Simulation summary

Calculations on Ga2IClBr4 [P1] with G0W0+BSE yield a binding energy of the first direct exciton of 0.848 eV and a real part of the complex refractive index at 589 nm with excitonic effects of 2.192.

With DFT-PBEsol, we obtain for TlPbBr3 [R3c] a bulk elastic modulus of 21 GPa.

With DFT (r2SCAN), we obtain for Co4As2P2SeS3 [P1] a max. Γ phonon freq. (computed cell) of 437.8 cm-1 and a Co4P4SeS3–Co4As4SeS3 mixing energy (R3 endmembers as reference) of 3.059 meV atom⁻¹.

Calculations on ZnCd4SeTe4 [#119] ((001)-plane biaxial strain: -0.75%) with DFT-PBEsol yield a volume of 31.4 Å³ per atom.

With hybrid DFT (HSE06), we obtain for Na2ScO6Br [R-3] a ΔEf of -1.19 eV per atom.

With DFT (r2SCAN), we obtain for body-centered cubic Mo (uniaxial ε_[001] = +3%, ε⊥ = 0) a mean NN distance of 2.756 Å, a shortest Mo–neighbor distance in the first coordination shell of 2.756 Å and a longest center-to-vertex distance in the Mo coordination polyhedron of 2.756 Å.

With DFT (r2SCAN), we obtain for Sn2NaKBr6 [#146] a density of 3.506 g cm⁻³, a mean NN distance of 2.843 Å, a unit-cell edge length a of 7.923 Å, a lattice constant c of 20.36 Å and an average distance d_avg from Sn to the 6 nearest atoms of 3.058 Å.

Calculations on Ga3AlSeS5 [Cm] with DFT-PBEsol yield a volume of 21.8 Å³ per atom.

Calculations on AlBNP [#156] ((0001)-plane biaxial strain: -1.5%) with hybrid DFT (HSE06) yield a computed electronic band gap of 1.89 eV.

Calculations on AgAlTe2 [Pmn21] (+0.8% biaxial strain in the (100) plane) with DFT (r2SCAN) yield an energy relative to the unstrained structure of 0.851 meV atom⁻¹ and a mean biaxial stress (tension positive) of 0.552 GPa.

With hybrid DFT (HSE06), we obtain for NiRhCaSi2 [#119] (-1.2% axial strain in the [110] direction) a density of states within about 0.2 eV of the Fermi energy of 0.409 states/eV per atom, an energy relative to the unstrained structure of 0.960 meV atom⁻¹ and a tension-positive uniaxial stress of -1.537 GPa.

With r²SCAN+rVV10, we obtain for InAlY2I8 [#2] (remark: without LO-TO splitting) a highest-frequency Γ mode without LO–TO splitting of 183 cm-1.

With PET-OMAD-S+D3(BJ) (machine-learned potential), we obtain for GaAlN2 [#123] (superlattice with 1/1 periodicity) a volume of 8.7 Å³ per atom.

With MS2, we obtain for PtRuZrSc [#216] a computed electronic band gap of 0.00 eV.

Calculations on Sr2SbSnP [P21/m] with hybrid DFT (HSE06) yield a computed smallest direct gap of 1.218 eV.

With DFT-PBEsol, we obtain for vacancy-ordered double perovskite Cs2ZrBr6 [Fm-3m] a lowest optical-branch frequency at the BZ center (negative for an imaginary mode) of 28.43 cm-1, a mean clamped-ion dielectric constant of 3.638, a direction-averaged n(0) of 1.907 and a ne − no of 0.000.

With DFT (LDA), we obtain for Al3Cu2Ta [#123] a density of states within about 0.2 eV of the Fermi energy of 0.374 states/eV per atom.

Calculations on Ga2NiPd [#123] with PET-OMat-S (machine-learned potential) yield a C44 of 54.49 GPa, a Voigt-Reuss-Hill Poisson ratio ν_VRH of 0.383, a longitudinal acoustic velocity (polycrystalline average) of 4.448 km/s, a polycrystalline transverse sound velocity of 1.934 km/s and a ΘD (elastic) of 271.5 K.

Calculations on KCsP2O4 [#5] with DFT (r2SCAN) yield a volume of 19.0 Å³ per atom.

Calculations on alpha-CO [P213] (at 1 GPa) with HSE06+D3 (remark: doubtful: two programs disagree under rVV10) yield a volume change of -15.36 %.

With DFT (r2SCAN), we obtain for MoTi3C3N [#38] a density of 6.010 g cm⁻³, a mean NN distance of 2.125 Å, a unit-cell edge length a of 3.034 Å, a cell parameter along the b axis of 6.098 Å, a lattice constant c of 8.650 Å and an average nearest-neighbor distance at the 6-coordinate Mo site of 2.165 Å.

Experimentally, CuLuSi (P63/mmc) has a volume of 17.33 Å³/atom (diffraction). With r²SCAN+SOC, we obtain for CuLuSi [#186] a volume of 17.0 Å³ per atom.

Calculations on Cu2TiPt [#65] with DFT (r2SCAN) yield a volume of 13.7 Å³ per atom.

Calculations on GaAgW [#129] with DFT-PBEsol yield a volume of 15.8 Å³ per atom.